DFT-PBEsol predicts that P$_{O}$ (next to 1 Al and 2 Ga) in AlGaO$_3$ (space group Cm) (x_P = 8.33%) has a calculated largest eigenvalue gap in the neighborhood of the Fermi level of 0.801 eV and a calculated energy separation between the highest filled and lowest empty states of 0.432 eV. When AlGaO3 (alloy, R-3c) is measured, the band gap is 6.45 eV (film, XPS energy-loss onset).
DFT-PBEsol gives neutral Zr$_{Hf}$ (next to 5 S and 1 Se) in a sheet of Hf$_2$S$_3$Se$_3$Zr (calculated in a cell of 27 atoms) a calculated largest eigenvalue gap in the neighborhood of the Fermi level of 0.562 eV and a calculated energy separation between the highest filled and lowest empty states of 0.562 eV.
PBE0@PBE predicts that a neutral O vacancy (next to 2 Al and 1 Ga) in Na2GaAlO4 (space group C2/m) (32-atom cell) has a calculated largest eigenvalue gap in the neighborhood of the Fermi level of 4.335 eV and a calculated energy separation between the highest filled and lowest empty states of 4.335 eV.
DFT-r2SCAN gives HfSSe (space group R3m) a calculated largest eigenvalue gap in the neighborhood of the Fermi level of 0.642 eV and a calculated energy separation between the highest filled and lowest empty states of 0.642 eV.
rSCAN gives Mg substituting for Si (site 2 of 7) in GeSi11 (space group Pmm2) (1 in 22) a calculated largest eigenvalue gap in the neighborhood of the Fermi level of 0.451 eV and a calculated energy separation between the highest filled and lowest empty states of 0.451 eV.
DFT-r2SCAN gives Si2GeO6 (space group C2) a calculated largest eigenvalue gap in the neighborhood of the Fermi level of 5.235 eV and a calculated energy separation between the highest filled and lowest empty states of 5.235 eV.
DFT-PBEsol gives neutral V$_{W}$ in a sheet of tungsten diselenide (calculated in a cell of 36 atoms) (remark: doubtful: the moment doesn't fit the electron count, so bands are partly filled on this k-mesh) a calculated largest eigenvalue gap in the neighborhood of the Fermi level of 0.774 eV and a calculated energy separation between the highest filled and lowest empty states of 0.000 eV.
DFT-PBE gives Ni substituting for Mn in rutile MnF2 (space group P42/mnm) (1 in 8) a calculated largest eigenvalue gap in the neighborhood of the Fermi level of 1.338 eV and a calculated energy separation between the highest filled and lowest empty states of 1.338 eV. Experiment gives undoped MnF2 (rutile, P42/mnm) a band gap of 9.0 eV.
PBE0+D3(BJ)-ATM gives Se$_{S}$ (site 1 of 2) in 3R-tungsten disulfide (space group R3m) (1 out of 24) a calculated largest eigenvalue gap in the neighborhood of the Fermi level of 2.224 eV and a calculated energy separation between the highest filled and lowest empty states of 2.224 eV. In experiments on undoped WS2 (3R, R3m), the optical gap is 2.07 eV.
HSEsol gives Cl$_{O}$ (next to 3 Sc) in CdInO$_4$Sc (space group R3m) (1 out of 16) (remark: doubtful: the moment doesn't fit the electron count, so bands are partly filled on this k-mesh) a calculated largest eigenvalue gap in the neighborhood of the Fermi level of 2.328 eV, a calculated energy separation between the highest filled and lowest empty states of 0.000 eV, a net μ$_{spin}$ per cell of 0.750 Bohr magnetons and a highest spin moment of any atom of 0.071 Bohr magnetons.
DFT-PBE predicts that neutral Cu$_{i}$ in aluminum sulfide (space group Cc) (calculated in a cell of 30 atoms) has a calculated largest eigenvalue gap in the neighborhood of the Fermi level of 2.295 eV and a calculated energy separation between the highest filled and lowest empty states of 0.000 eV. Measurements on undoped Al2S3 (P61) find a band gap of 4.1 eV.
r2SCAN+rVV10 predicts that neutral V$_{O}$ (site 1 of 2) in silica (space group P2$_1$3) (calculated in a cell of 24 atoms) has a calculated largest eigenvalue gap in the neighborhood of the Fermi level of 6.028 eV and a calculated energy separation between the highest filled and lowest empty states of 6.028 eV. When undoped SiO2 (amorphous, fused silica) is measured, the band gap is 8.7 eV.
GFN1-xTB (tight binding) predicts that C$_6$Si$_5$Sn (space group P3m1) has a calculated largest eigenvalue gap in the neighborhood of the Fermi level of 1.837 eV and a calculated energy separation between the highest filled and lowest empty states of 1.837 eV.
DFT (LDA) predicts that W3MoSe8 (space group Pmm2) has a calculated largest eigenvalue gap in the neighborhood of the Fermi level of 0.801 eV and a calculated energy separation between the highest filled and lowest empty states of 0.801 eV.
DFT-HSE06 gives ilmenite-type magnesium metastannate (space group R-3) a calculated largest eigenvalue gap in the neighborhood of the Fermi level of 4.514 eV and a calculated energy separation between the highest filled and lowest empty states of 4.514 eV. Experimentally, MgSnO3 (phase not stated) has an optical gap of 3.38 eV (film, direct allowed, spray-deposited from 1:1 Mg:Sn solution, annealed at 500 C, Tauc plot).
HSE06@PBE predicts that Te$_{Cl}$ (site 2 of 2) in BrCl$_3$Li$_4$ (space group Cmmm) (1 out of 12) has a calculated largest eigenvalue gap in the neighborhood of the Fermi level of 3.749 eV, a calculated energy separation between the highest filled and lowest empty states of 1.180 eV, a net μ$_{spin}$ per cell of 1 Bohr magnetons and a highest spin moment of any atom of 0.320 Bohr magnetons.